Simulation summary

| Crystal | Space group | Theory | Remark | Result | observed |
|---|---|---|---|---|---|
| monoclinic Co₂FeNi₅ | Pm, #6 | EAM (force field) | - | Voigt–Reuss–Hill shear modulus 72.51 GPa; isotropic Young's modulus in the Voigt–Reuss–Hill (VRH) scheme 190.6 GPa | - |
| rock-salt stannous telluride | - | vdW-DF | - | Voigt–Reuss–Hill shear modulus 24.38 GPa; isotropic Young's modulus in the Voigt–Reuss–Hill (VRH) scheme 59.47 GPa; elastic modulus C11 95.14 GPa; elastic modulus C12 5.46 GPa; elastic modulus C44 15.81 GPa; Hill-averaged Poisson ratio 0.220 | shear modulus 19.7 GPa (ultrasonic pulse echo), Young's modulus 51.2 GPa (ultrasonic pulse echo), C11 109.3 GPa (cubic, 293 K), C12 7.5 GPa (298 K), C44 9.7 GPa (single crystal), Poisson's ratio 0.267 (isotropic average of measured elastic constants) |
| InAlO3 | C2/m | DFT (PBEsol) | - | Voigt–Reuss–Hill shear modulus 66.25 GPa; isotropic Young's modulus in the Voigt–Reuss–Hill (VRH) scheme 174.2 GPa; Hill-averaged Poisson ratio 0.314; longitudinal acoustic velocity (polycrystalline average) 6.764 km/s; transverse acoustic velocity vT in polycrystalline form 3.519 km/s | - |
| MoWV2O8 | P1 | PET-OMat-S (machine-learned potential) | doubtful | Voigt–Reuss–Hill shear modulus 86.46 GPa; isotropic Young's modulus in the Voigt–Reuss–Hill (VRH) scheme 225.7 GPa; maximum zone-centre vibrational frequency of the computational cell 823.9 cm⁻¹; Hill-averaged Poisson ratio 0.305; longitudinal acoustic velocity (polycrystalline average) 7.086 km/s; transverse acoustic velocity vT in polycrystalline form 3.754 km/s | - |
| orthorhombic F₈MgZn₃ | Immm, #71 | SevenNet-l3i5 (machine-learned potential) | - | Voigt–Reuss–Hill shear modulus 36.52 GPa; isotropic Young's modulus in the Voigt–Reuss–Hill (VRH) scheme 97.22 GPa; maximum zone-centre vibrational frequency of the computational cell 484.6 cm⁻¹; alloy formation enthalpy from the P42/mnm parent compounds MgF₂ and ZnF₂ 2.859 meV/atom; Hill-averaged Poisson ratio 0.331; longitudinal acoustic velocity (polycrystalline average) 5.802 km/s | - |
| AlGa2As3 | I-4m2 | DFT (PBE) | - | Voigt–Reuss–Hill shear modulus 40.48 GPa; isotropic Young's modulus in the Voigt–Reuss–Hill (VRH) scheme 100.1 GPa; elastic modulus C11 124.3 GPa; elastic modulus C12 21.26 GPa; elastic modulus C13 44.16 GPa; elastic modulus C33 100.9 GPa | - |
| 3C-carborundum | F-43m, #216 | DFT (r2SCAN) | - | Voigt–Reuss–Hill shear modulus 204.5 GPa; isotropic Young's modulus in the Voigt–Reuss–Hill (VRH) scheme 471.8 GPa; alloy formation energy referenced to the Fd-3m phases of carbon and silicon -361.6 meV/atom; Hill-averaged Poisson ratio 0.154; longitudinal acoustic velocity (polycrystalline average) 12.45 km/s; transverse acoustic velocity vT in polycrystalline form 7.964 km/s | shear modulus 186 GPa (β), Young's modulus 410 GPa (β, whisker), Poisson's ratio 0.17 (β), longitudinal speed of sound 11.2 km/s (cubic); SiC (phase not stated): transverse speed of sound 7.6 km/s (macroscopically isotropic) |
| Al5InN2P4 | Pm | MACE-MPA-0 (machine-learned potential) | - | Voigt–Reuss–Hill shear modulus 42.34 GPa; isotropic Young's modulus in the Voigt–Reuss–Hill (VRH) scheme 111.0 GPa; maximum zone-centre vibrational frequency of the computational cell 615.3 cm⁻¹; alloy formation enthalpy from the Pm parent compounds In₃NP₂ and Al₃NP₂ 21.45 meV/atom; Hill-averaged Poisson ratio 0.311; Vickers hardness predicted by an empirical model 6.394 GPa | - |
| rhombohedral C₂Zr₃ | R-3c, #167 | SevenNet-l3i5 (machine-learned potential) | - | Voigt–Reuss–Hill shear modulus 73.17 GPa; isotropic Young's modulus in the Voigt–Reuss–Hill (VRH) scheme 193.9 GPa; elastic modulus C11 273.0 GPa; elastic modulus C12 131.9 GPa; elastic modulus C13 140.9 GPa; elastic modulus C33 292.2 GPa | - |
| orthorhombic AsNbPTa | Imm2, #44 | SevenNet-l3i5 (machine-learned potential) | - | Voigt–Reuss–Hill shear modulus 91.47 GPa; isotropic Young's modulus in the Voigt–Reuss–Hill (VRH) scheme 236.4 GPa; Hill-averaged Poisson ratio 0.292; longitudinal acoustic velocity (polycrystalline average) 5.795 km/s; transverse acoustic velocity vT in polycrystalline form 3.141 km/s; Debye temperature from elastic constants 405.8 K | - |
| cubic GaIn₃N₄ | P-43m, #215 | PET-MAD-S 1.6 (machine-learned potential) | - | Voigt–Reuss–Hill shear modulus 64.88 GPa; isotropic Young's modulus in the Voigt–Reuss–Hill (VRH) scheme 170.0 GPa; alloy formation enthalpy from the F-43m parent compounds GaN and InN 31.16 meV/atom; Hill-averaged Poisson ratio 0.310; Vickers hardness predicted by an empirical model 9.797 GPa; longitudinal acoustic velocity (polycrystalline average) 5.906 km/s | - |
| tetragonal calcium wolframate | - | DFT (PBEsol) | - | Voigt–Reuss–Hill shear modulus 32.36 GPa; isotropic Young's modulus in the Voigt–Reuss–Hill (VRH) scheme 85.75 GPa; elastic modulus C11 144.2 GPa; elastic modulus C12 67.29 GPa; elastic modulus C13 46.66 GPa; elastic modulus C33 129.2 GPa | shear modulus 37.18 GPa (tetragonal, 295 K, Hill average of single-crystal elastic constants), Young's modulus 96 GPa, C11 143.87 GPa (single crystal), C12 55.4 GPa (single crystal, 293 K), C13 41 GPa (scheelite, single crystal, 298 K), C33 128 GPa (single crystal, 293 K) |
| GeSb2Se4 | R-3m | PET-OMAD-S (machine-learned potential) | doubtful: it relaxed to a cell whose proportions differ from the given one's by over 8% | Voigt–Reuss–Hill shear modulus 13.88 GPa; isotropic Young's modulus in the Voigt–Reuss–Hill (VRH) scheme 38.20 GPa; elastic modulus C11 73.41 GPa; elastic modulus C12 37.36 GPa; elastic modulus C13 46.06 GPa; elastic modulus C33 57.13 GPa | - |
| cubic CdO (cadmium monoxide) | Fm-3m, #225 | DFT (r2SCAN) | - | Voigt–Reuss–Hill shear modulus 53.28 GPa; isotropic Young's modulus in the Voigt–Reuss–Hill (VRH) scheme 142.8 GPa; elastic modulus C11 222.3 GPa; elastic modulus C12 112.7 GPa; elastic modulus C44 52.29 GPa; Hill-averaged Poisson ratio 0.341 | - |
| monoclinic Ag₂CuSn | P2₁/m, #11 | PET-MAD-S 1.6 (machine-learned potential) | - | Voigt–Reuss–Hill shear modulus 21.53 GPa; isotropic Young's modulus in the Voigt–Reuss–Hill (VRH) scheme 59.71 GPa; Hill-averaged Poisson ratio 0.386; longitudinal acoustic velocity (polycrystalline average) 3.490 km/s; transverse acoustic velocity vT in polycrystalline form 1.502 km/s; Debye temperature from elastic constants 195.3 K | - |
| trigonal AlAs₂In₂Sb | P3m1, #156 | DFT (PBEsol) | - | Voigt–Reuss–Hill shear modulus 25.83 GPa; isotropic Young's modulus in the Voigt–Reuss–Hill (VRH) scheme 66.84 GPa; elastic modulus C11 93.51 GPa; elastic modulus C12 37.86 GPa; elastic modulus C13 30.77 GPa; elastic modulus C33 100.8 GPa | - |
| tetragonal Br₂CsLi | P4/nmm, #129 | DFT (r2SCAN) | - | Voigt–Reuss–Hill shear modulus 6.77 GPa; isotropic Young's modulus in the Voigt–Reuss–Hill (VRH) scheme 17.84 GPa; elastic modulus C11 26.20 GPa; elastic modulus C12 22.37 GPa; elastic modulus C13 4.57 GPa; elastic modulus C33 31.99 GPa | - |
| hexagonal HfN₂Zr | P-6m2, #187 | PET-OMAD-S (machine-learned potential) | - | Voigt–Reuss–Hill shear modulus 149.3 GPa; isotropic Young's modulus in the Voigt–Reuss–Hill (VRH) scheme 369.8 GPa; elastic modulus C11 444.8 GPa; elastic modulus C12 148.9 GPa; elastic modulus C13 119.5 GPa; elastic modulus C33 458.1 GPa | - |
| LiBC5 | Amm2 | PET-OMat-S (machine-learned potential) | - | Voigt–Reuss–Hill shear modulus 88.81 GPa; isotropic Young's modulus in the Voigt–Reuss–Hill (VRH) scheme 216.6 GPa | - |
| CrFeTe2 | P-3m1 | SevenNet-l3i5 (machine-learned potential) | - | Voigt–Reuss–Hill shear modulus 26.16 GPa; isotropic Young's modulus in the Voigt–Reuss–Hill (VRH) scheme 66.71 GPa; elastic modulus C11 69.54 GPa; elastic modulus C12 23.71 GPa; elastic modulus C13 42.43 GPa; elastic modulus C33 115.9 GPa | - |
| cubic Hf₃N₄Zr | Pm-3m, #221 | PET-OMat-S (machine-learned potential) | - | Voigt–Reuss–Hill shear modulus 134.0 GPa; isotropic Young's modulus in the Voigt–Reuss–Hill (VRH) scheme 341.4 GPa; maximum zone-centre vibrational frequency of the computational cell 497.2 cm⁻¹; alloy formation enthalpy from the Fm-3m parent compounds ZrN and HfN 1.219 meV/atom; Hill-averaged Poisson ratio 0.274; longitudinal acoustic velocity (polycrystalline average) 5.978 km/s | - |
| monoclinic CdI₄Mg | C2/m, #12 | PBE+D3(BJ) | - | Voigt–Reuss–Hill shear modulus 9.57 GPa; isotropic Young's modulus in the Voigt–Reuss–Hill (VRH) scheme 24.30 GPa; Hill-averaged Poisson ratio 0.270 | - |
| monoclinic PdPtTe₂ | C2/m, #12 | PET-OMAD-S (machine-learned potential) | - | Voigt–Reuss–Hill shear modulus 13.81 GPa; isotropic Young's modulus in the Voigt–Reuss–Hill (VRH) scheme 38.97 GPa | - |
| tetragonal O₆Pb₂SnTi | I4mm, #107 | MACE-MPA-0 (machine-learned potential) | - | Voigt–Reuss–Hill shear modulus 17.57 GPa; isotropic Young's modulus in the Voigt–Reuss–Hill (VRH) scheme 48.95 GPa; elastic modulus C11 204.4 GPa; elastic modulus C12 48.55 GPa; elastic modulus C13 47.46 GPa; elastic modulus C33 74.02 GPa | - |